Computed values

At the HSE06@PBE level, a sheet of 4H-SnS2 (space group P63mc) (3 layers) shows a calculated energy band gap of 2.10 eV. Experiment gives bulk SnS2 (4-layer polytype, P63mc) a band gap of 2.22 eV (optical absorption).

At the GGA-PBE level, a 2D sheet of HfGe3Se6S2 (remark: doubtful: the cell and its end members may not have kept one structure) shows a mixing energy relative to isostructural Ge2Se3S and Hf2Se3S sheets of 79.27 meV atom⁻¹.

At the GGA-PBEsol level, strontium selenide (SrSe) (space group I4/mmm) (at a (001) biaxial strain of +3%) shows an a-axis lattice constant of 4.512 angstrom and a lattice parameter c of 6.156 angstrom.

At the WC level, an In6AsP2Sb3(10-10) slab (space group P31m) (20.1 Å thick film) shows a conduction band minimum below the vacuum level of 4.31 eV.

According to GGA-PBEsol, a neutral S-on-Hg antisite defect in HgCd3S3Se (space group P3m1) (pure-element reservoirs, 32-atom supercell) (remark: doubtful: two programs disagree under PBEsol) has a ΔE_f of 1.72 eV.

According to GGA-PBEsol, a RhMnS4(010) slab (space group P2_1/c) (8.2 Å thick film) (remark: doubtful) has a DOS near E_F (about ±0.2 eV) of 0.482 states/eV per atom.

According to GGA-PBE, a neutral Se vacancy in Zn4SSeTe2 (space group Amm2) (32-atom cell, from the pure elements) has a ΔE_f of 2.99 eV.

At the GGA-PBEsol level, a LaRhSi3(100) slab (space group I4mm) (6.4 Å thick film) shows a work function of 3.78 eV.

At the SevenNet-0 (machine-learned potential) level, δ′-Ti2N (space group I41/amd) shows an E_f of -1.37 eV/atom. In the lab, Ti2N (P42/mnm) shows a formation enthalpy of -1.373 eV/atom (handbook value quoted as experimental).

According to r2SCAN+SOC, a Heusler TiRu2Al(110) slab (4.3 Å thick film) (remark: doubtful: it includes the strain energy of another functional's geometry) has a specific surface energy of 2.56 J/m2.

At the r2SCAN+D3(BJ) level, a 2D sheet of In4TeSeS2 (space group Cm) (1 monolayer) (remark: doubtful) shows a conduction band minimum below the vacuum level of 4.04 eV.

At the GGA-PBE level, a neutral vacant Sb site (site 1 of 6) in InGaSb2 (space group P3m1) (36-atom supercell) (remark: doubtful) shows a total spin moment m_s of the cell of 0.335 Bohr magnetons and a largest on-site spin moment of 0.041 Bohr magnetons.